monoclinic ordered Ga0.5Al0.5As0.875Sb0.125 in Cm, Ge_Al defect (site 4 of 4), on 1 of 8 sublattice sites by TM (remark: doubtful: it includes the strain energy of another functional's geometry) => substitution energy E_sub 1.52 eV
AuGaS2 in Cc, (010) surface, 16.8 Å film by HSE06 => EA 3.81 eV
hexagonal ordered Ta0.75Nb0.25Co3 in P-6m2, Co_Ta× defect (site 2 of 2), 48-atom supercell by MS-PBEl (remark: doubtful) => total spin magnetic moment of the cell 27.66 μ_B
L21 NbCo2Al, Sc_Nb defect, on 1 of 8 sublattice sites by PBEsol => D(E) averaged from about 0.4 eV below to about 0.4 eV above EF 0.528 states/eV per atom, electron spin polarization in an energy window around EF 30.82 %, total spin magnetic moment of the cell 13.96 μ_B, maximum atom-resolved spin moment 0.956 μ_B
orthorhombic ordered Cs0.75K0.25ScTe2 in Imm2 by BLYP (remark: doubtful: it includes the strain energy of another functional's geometry) => formation energy from the elements -1.38 eV per atom
orthorhombic ZnHf2O5 in Cmcm by PBEsol => conduction-band effective mass 0.48 m0
RhIn2, (10-10) surface slab, approximately 13 Å thick, with Ga on the outermost In sites by vdW-DF-cx => work function φ 4.56 eV
Bi3SbSe2Te4 in Cm by HSE06+D3 => lattice parameter a 7.397 angstrom, lattice constant b 4.267 angstrom, lattice parameter c 20.43 angstrom, crystal density 7.351 g/cm^3, avg. NN distance rNN 2.985 angstrom, average distance from Bi to its 6 nearest neighbors 3.072 angstrom
monoclinic NaCu2H2Se2O10 in C2/m, V_O× defect (site 1 of 4), 34-atom supercell, referenced to the pure elements by SevenNet-l3i5 (machine-learned potential) => defect formation enthalpy ΔHf 3.09 eV
orthorhombic Sc5ZrRu6 (001) surface in Immm, film thickness 6.7 Å by r²SCAN => avg. NN distance rNN 2.723 angstrom, film thickness measured between the outermost atomic centers 4.564 angstrom, closest atom–atom distance 2.688 angstrom
hexagonal CoPd (11-20) surface in P-6m2, film thickness 5.3 Å by PET-OMat-S (machine-learned potential) => surface energy 1.74 J/m^2
GeTe in R-3m by rVV10 => lattice parameter a 4.129 angstrom, lattice parameter c 24.41 angstrom, crystal density 5.535 g/cm^3, avg. NN distance rNN 2.813 angstrom, average distance from Te to its 3 nearest neighbors 2.813 angstrom; vs expt.: GeTe (R3m): density 6.17 g/cm³ (single crystal, 298 K)
trigonal Ta4Nb4CN3 in P3m1, N_i× defect, 48-atom supercell, referenced to the pure elements by r2SCAN+SOC (remark: doubtful: it includes the strain energy of another functional's geometry) => defect formation enthalpy ΔHf -1.58 eV
ScAlAs2S8 in P-4 by HSE06 (remark: doubtful) => directionally averaged hole effective mass (harmonic mean) 2.289 m0
monoclinic MgCu2SiS2Se2 in C2, P_S defect, on 1 of 8 sublattice sites by PBEsol => substitution energy E_sub 1.54 eV
A15 Ti3Ir in Pm-3n by HSE06 => calculated bandgap 0.00 eV; vs expt.: band gap 0 eV (a metal, no gap)
rhombohedral ScCl in R-3m, two-dimensional crystal, 1 ML by r2SCAN+D3(BJ) => cleavage energy Ecl 0.26 J/m^2
rhombohedral Cr2HfVN4 (11-20) surface in R3m, film thickness 4.5 Å by r²SCAN (remark: doubtful) => avg. NN distance rNN 1.968 angstrom, film thickness measured between the outermost atomic centers 3.133 angstrom, closest atom–atom distance 1.775 angstrom
orthorhombic InS in Pnnm, Sb_S defect, on 1 of 16 sublattice sites by r²SCAN => lattice parameter a 4.927 angstrom, lattice constant b 10.55 angstrom, lattice parameter c 3.996 angstrom, average distance from the dopant site to its 3 nearest neighbors 2.803 angstrom, volumetric strain based on volume per atom 4.525 %
tetragonal Nb2Co (101) surface in I4/mcm, film thickness 3.8 Å by PBEsol => work function φ 4.10 eV
tetragonal BeCu2SiTe4 in I-42m by PBEsol => elastic modulus C33 89.84 GPa, elastic modulus C44 39.82 GPa, Poisson's ratio (Hill) 0.291
Ba3LaO4 in Pmn21 by HSE06 => D(E) averaged from about 0.4 eV below to about 0.4 eV above EF 0.343 states/eV per atom
PdIrTe3 in Cmc21, (010) surface, 10.4 Å film by r²SCAN => avg. NN distance rNN 2.627 angstrom, film thickness measured between the outermost atomic centers 9.079 angstrom, closest atom–atom distance 2.569 angstrom
Ta7Cr6, (10-11) surface slab, approximately 8 Å thick, with W on the outermost Cr sites by MS1 => work function φ 4.12 eV
rhombohedral InAl2BAs4 (11-20) surface in R3m, film thickness 9.8 Å by LDA => valence band maximum below the vacuum level 4.89 eV
triclinic SrAu2SnSe3S in P1 by r²SCAN => directionally averaged hole effective mass (harmonic mean) 0.744 m0
tetragonal ordered Mg0.2Zn0.8Pt (101) surface in P4/mmm, film thickness 8.5 Å by WC (remark: doubtful: it includes the strain energy of another functional's geometry) => surface energy 2.18 J/m^2
ζ′-Au5Sn, Fe_Sn defect, on 1 of 4 sublattice sites by LDA => electron spin polarization in an energy window around EF -25.80 %, maximum atom-resolved spin moment 3.218 μ_B
monoclinic ordered MgSe0.5Te0.5 in Cm, Sb_Se defect (site 2 of 2), on 1 of 12 sublattice sites by HSE06 => substitution energy E_sub 3.24 eV
hexagonal Zr3SnTe8 in P6_3mc, V_Zr× defect, 24-atom supercell, referenced to the pure elements by HSE06 (remark: doubtful: it includes the strain energy of another functional's geometry) => defect formation enthalpy ΔHf 3.72 eV
CaYPt4Sn2 in P-6m2, (11-20) surface, 11.3 Å film by HSE06 => work function φ 3.95 eV
rhombohedral Al7P3As4 in R3m, V_P× defect (site 1 of 3), 56-atom supercell by HSE06 (remark: doubtful) => calculated width of the largest electronic gap close to EF 0.630 eV, total spin magnetic moment of the cell 0.500 μ_B, maximum atom-resolved spin moment 0.048 μ_B